{"compound": "TiV2C2", "space_group": "R-3m", "method": "PBEsol", "volume [Å³ per atom]": 10}
{"compound": "ZrNbVGe6", "space_group": "P2", "method": "HSE06", "volume [Å³ per atom]": 16}
{"compound": "Ga5P2As2Sb", "space_group": "C2", "method": "r2SCAN", "volume [Å³ per atom]": 23}
{"compound": "AgBiF4", "space_group": "I41md", "method": "PET-MAD-S 1.6 (machine-learned potential)", "volume [Å³ per atom]": 18}
{"compound": "IrRh2Co5", "space_group": "C2221", "method": "PBEsol", "volume [Å³ per atom]": 12}
{"compound": "Nb6Mo6Pb2SiGe", "space_group": "R3", "method": "HSE06", "volume [Å³ per atom]": 17}
{"compound": "TiMo3S4Se2Te2", "space_group": "Cm", "method": "r2SCAN+D3(BJ)", "volume [Å³ per atom]": 21}
{"compound": "Hf3Co4Ge2Si2", "space_group": "Immm", "method": "PET-OMat-S (machine-learned potential)", "volume [Å³ per atom]": 14}
{"compound": "Nb4MnMo", "space_group": "P2/m", "method": "PBEsol", "volume [Å³ per atom]": 16}
{"compound": "Cd6MgMnS4Se4", "space_group": "P2/m", "method": "vdW-DF2", "volume [Å³ per atom]": 24}
{"compound": "WIrNi4", "space_group": "F-43m", "method": "MACE-MPA-0 (machine-learned potential)", "volume [Å³ per atom]": 12}
{"compound": "L12 MnPd3", "method": "MACE-MPA-0 (machine-learned potential)", "volume [Å³ per atom]": 15, "experiment": "MnPd3 (I4/mmm): volume 14.83 Å³/atom (diffraction)"}
{"compound": "Ba2UNiO6", "space_group": "Fm-3m", "method": "HISS", "volume [Å³ per atom]": 14}
{"compound": "SrPd2Bi", "space_group": "Pna21", "method": "r2SCAN", "volume [Å³ per atom]": 24}
{"compound": "KV2Cl6", "space_group": "P-31m", "method": "PBEsol", "volume [Å³ per atom]": 26}
{"compound": "AgCu4", "space_group": "I4/mmm", "method": "EAM (force field)", "volume [Å³ per atom]": 13}
{"compound": "Cu4Cd2Si2Te3S5", "space_group": "Pm", "method": "HSE06", "volume [Å³ per atom]": 22}
{"compound": "Zn4SSePoTe", "space_group": "I-4", "method": "PET-MAD-S 1.6 (machine-learned potential)", "volume [Å³ per atom]": 25}
{"compound": "WSTe", "space_group": "R3m", "method": "PET-MAD-S 1.6+D3(BJ) (machine-learned potential)", "volume [Å³ per atom]": 21}
{"compound": "ZnCd5SnO8", "space_group": "Immm", "method": "HSE06", "volume [Å³ per atom]": 13}
{"compound": "PdAu2In6", "space_group": "Immm", "method": "PBEsol", "volume [Å³ per atom]": 23}
{"compound": "SrAg2Al2", "space_group": "P4/nmm", "method": "PET-MAD-S 1.6 (machine-learned potential)", "volume [Å³ per atom]": 22}
{"compound": "Cu2ICl", "space_group": "P-4m2", "method": "WC", "volume [Å³ per atom]": 23}
{"compound": "CaRu2CP", "space_group": "Cmcm", "method": "PBEsol", "volume [Å³ per atom]": 14}
{"compound": "HoAgTe2", "space_group": "P-421m", "method": "r2SCAN", "volume [Å³ per atom]": 30}
{"compound": "SrCa3Rh", "space_group": "P-1", "method": "MACE-MPA-0 (machine-learned potential)", "volume [Å³ per atom]": 36}
{"compound": "Lu3ScCS3", "space_group": "Amm2", "method": "PET-OMAD-S (machine-learned potential)", "volume [Å³ per atom]": 17}
{"compound": "Cr2Fe4AlGa", "space_group": "P-4m2", "method": "PBEsol", "remark": "doubtful", "volume [Å³ per atom]": 12}
{"compound": "Sc3HfN4", "space_group": "Cmmm", "method": "r2SCAN", "volume [Å³ per atom]": 11}
{"compound": "NiPdTl12", "space_group": "I4/mmm", "method": "PBEsol", "volume [Å³ per atom]": 26}
{"compound": "TaAsO5", "space_group": "P4/n", "method": "PBEsol", "volume [Å³ per atom]": 12}
{"compound": "Sc6Sn2N", "space_group": "Fm-3m", "method": "MACE-MPA-0 (machine-learned potential)", "volume [Å³ per atom]": 20}